Computed values

crystal; space group; system; experiment; method; remark; result
hexagonal MgB₂; -; under 9 GPa; "MgB2 (P6/mmm): plasma energy = 6.3 eV (roughly, along c, from the spectral weight below 1.7 eV, at room temperature, by ellipsometry and reflectivity, on a single crystal); MgB2 (P6/mmm) at ambient pressure: plasma energy = 6.3 eV (in the basal plane, 295 K, ellipsometry and reflectivity)"; PW91; -; "density of states within about 0.2 eV of the Fermi level 0.228 states/eV per atom; mean Fermi velocity 8.454 10⁵ m/s; Drude plasma energy (mean over directions) 7.223 eV; Drude plasma energy (in the basal plane) 7.274 eV; Drude plasma energy (along c) 7.119 eV; resistivity times mean free path, ρλ (mean over directions) 8.755 10⁻¹⁶ Ω m²"
Mo2PtNiSi4; Pm; -; -; revPBE; -; density of states within about 0.2 eV of the Fermi level 0.319 states/eV per atom
SrYGaO4; I4mm; at 16 GPa; -; PET-MAD-S 1.6 (machine-learned potential); -; volume 11.5 Å³ per atom
tetragonal PtCo₅Ti₄; P4/mmm, No. 123; +1% (001) biaxial strain; -; PBE; -; strain normal to the (001) plane -0.837 %
monoclinic PtSn₂S₅Se; Cm, No. 8; -; -; SevenNet-0+D3(BJ) (machine-learned potential); -; formation energy -0.49 eV per atom
PbRe2O6; R-3m; -2.4% uniaxial strain along [0001]; -; PBE; -; volume 13.3 Å³ per atom
orthorhombic ReW; Cmmm, No. 65; -1% (100) biaxial strain; -; SevenNet-l3i5 (machine-learned potential); -; volume 15.6 Å³ per atom
Cu6CdCl8; Fm-3m; -; -; PET-MAD-S 1.6 (machine-learned potential); without LO-TO splitting; highest zone-center phonon frequency 252 cm⁻¹
orthorhombic AlGaZnO₄; Imma, No. 74; +1% (001) biaxial strain; -; PBE+D4; -; theoretical band gap 3.16 eV
hcp Li; P6₃/mmc, No. 194; +1% uniaxial strain parallel to [11-20]; -; r2SCAN+rVV10; -; "density of states within about 0.2 eV of the Fermi level 0.456 states/eV per atom; mean Fermi velocity 8.430 10⁵ m/s; energy relative to the unstrained cell 0.063 meV/atom; uniaxial stress, positive in tension 0.049 GPa"
triclinic WCuO₄; P-1, No. 2; -; ordered moment = 0.67 μB (triclinic cuproscheelite, for Cu); PBE; -; largest spin moment on one atom 0.610 μB
SmY; P63/mmc; -; -; MACE-MPA-0 (machine-learned potential); not the ground state; "elastic constant C44 23.57 GPa; Poisson's ratio (Hill average) 0.242; longitudinal speed of sound in a polycrystal 3.514 km/s; transverse speed of sound in a polycrystal 2.050 km/s; elastic Debye temperature 211.0 K"
rhombohedral ordered In₀.₇₅Ga₀.₂₅As; R3m, No. 160; -; In0.75Ga0.25As (alloy, F-43m): band gap = 0.57 eV (13 K, photoluminescence); HSE06; -; theoretical band gap 0.32 eV
cubic GeS; Fm-3m, No. 225; -; GeS (Pnma): formation enthalpy = -69 kJ/mol, or -0.358 eV/atom (298 K); PET-OMat-S (machine-learned potential); doubtful: it includes the strain energy of another functional's geometry; formation energy -0.21 eV per atom
PbTaO3; Pm-3m; -; -; MACE-MPA-0 (machine-learned potential); -; volume 13.7 Å³ per atom
rhombohedral FeMgO₃; R-3, No. 148; -1% uniaxial strain parallel to [0001]; -; PBEsol; -; "lattice constant a 4.913 Å; lattice constant c 13.44 Å; density 4.546 g/cm³; mean distance to the nearest neighbour 1.895 Å; shortest distance from Fe to its first shell of neighbours 1.868 Å; longest distance from Fe to its first shell of neighbours 1.877 Å"
tetragonal CrBiO₃; P4mm, No. 99; -; -; TPSS; "not the ground state; doubtful"; "density of states within about 0.2 eV of the Fermi level 0.046 states/eV per atom; spin polarisation near the Fermi level 79.22 %"
tetragonal AgCs₂AsCl₆; P4/mmm, No. 123; -; -; PBEsol; -; bulk modulus 30 GPa
tetragonal SnHfSi₂O₈; I-4m2, No. 119; -; -; HSE06; -; theoretical band gap 4.38 eV
orthorhombic Sn₂CSi₅; Cmm2, No. 35; -1.5% uniaxial strain parallel to [010]; -; r²SCAN; -; "longest distance from Sn to its first shell of neighbours 2.543 Å; mean transverse strain 0.357 %"
monoclinic ordered Sn₀.₅Ge₀.₅Si₂N₄; Pm, No. 6; +1.5% uniaxial strain parallel to [001]; -; HSE06@PBE; -; theoretical smallest direct gap 4.200 eV
tetragonal Al₈Cu₄Y; I4/mmm, No. 139; -1.5% (001) biaxial strain; -; PET-OMAD-S (machine-learned potential); -; "energy relative to the unstrained cell 4.054 meV/atom; mean in-plane stress, positive in tension -3.029 GPa"
monoclinic Ga₃ScO₆; Cm, No. 8; +1.6% (001) biaxial strain; -; GFN1-xTB (tight binding); -; "energy relative to the unstrained cell 3.909 meV/atom; mean in-plane stress, positive in tension 3.729 GPa"
tetragonal Ga₂ZnS₄; P-42m, No. 111; -; -; PBEsol+D3(BJ); -; energy relative to the I-4 structure 3.71 meV/atom